| formula | symmetry | case | theory | remark | result | experimental value |
|---|---|---|---|---|---|---|
| AgSbS2 | R3m | - | PBEsol | - | crystallographic density D_x 5.343 g/cm³; nearest-neighbor distance averaged over all atoms 2.529 Å; cell parameter a 3.871 Å; length of lattice vector c 21.10 Å; mean distance d_avg of the 6 nearest atoms from the Sb site 2.767 Å | AgSbS2 (miargyrite, C2/c): density = 5.29 g/cm³ (calculated from X-ray cell) |
| monoclinic La2Ru3Fe3Si4 | P2/m, no. 10 | -1.5% uniaxial strain along [010] | PBEsol | - | electronic density of states near the Fermi level (within about 0.4 eV) 0.844 states/eV per atom; spin polarization near E_F -42.05 %; maximum atom-resolved spin moment 1.359 μB; uniaxial stress σ (positive in tension) -2.286 GPa | - |
| monoclinic Mo4SeTe7 | Pm, no. 6 | -2.4% biaxial strain in the (001) plane, other dimensions held | rev-vdW-DF2 | - | energy relative to the unstrained structure 15.62 meV per atom; mean in-plane stress (negative in compression) -4.325 GPa | - |
| tetragonal Al3PAs2 | I-4m2, no. 119 | +1.5% uniaxial strain along [100] | GFN1-xTB (tight binding) | - | average volume per atom 21.7 Å^3/atom | - |
| orthorhombic Mg3ZnO4 | Imm2, no. 44 | +2% uniaxial strain along [100] | PBEsol | - | average volume per atom 11.3 Å^3/atom | - |
| cubic Eu2PtAu | Fm-3m, no. 225 | +2.4% biaxial strain in the (001) plane | PBEsol | - | crystallographic density D_x 12.41 g/cm³; nearest-neighbor distance averaged over all atoms 3.117 Å; minimum distance from Au to its nearest neighbors 3.117 Å; longest Au–X distance (X = first-shell neighbor) 3.117 Å; out-of-plane strain normal to (001) -2.830 % | - |
| Fe3CoNi8 | P2/m | +0.75% uniaxial strain along [001] | LDA | - | calculated energy gap 0.00 eV | - |
| trigonal ZrV5CN5 | P3m1, no. 156 | +2% biaxial strain in the (0001) plane | r²SCAN | doubtful | energy relative to the unstrained structure 14.62 meV per atom | - |
| monoclinic MgScGaSnN4 | Pm, no. 6 | +3.6% biaxial strain in the (100) plane, other dimensions held | PBEsol | doubtful | one-third of the trace of the high-frequency dielectric tensor 6.743 | - |
| SiGe | P63/mmc | - | PBE | - | E_f 0.35 eV/atom | - |
| tetragonal GeS2 | P4_2/nmc, no. 137 | -1.5% biaxial strain in the (001) plane | PET-MAD-S 1.6+D3(BJ) (machine-learned potential) | - | average volume per atom 22.0 Å^3/atom | unstrained GeS2 (I-42d): volume = 22.88 Å³/atom (diffraction) |
| tetragonal MnPtNi6 | P4/mmm, no. 123 | - | SevenNet-l3i5 (machine-learned potential) | without LO-TO splitting | top zone-centre optical mode 270 cm^-1 | - |